Simulation summary

compound, space group, functional, V/N [Å³ per atom], measured
Au₅Li, P4/mmm, SOGGA, 15.9, -
Li₂CdSnSe₄, I4̄2m, HSE06, 26.2, "Li2CdSnSe4 (Pna21): volume 25.80 Å³/atom (293 K, diffraction)"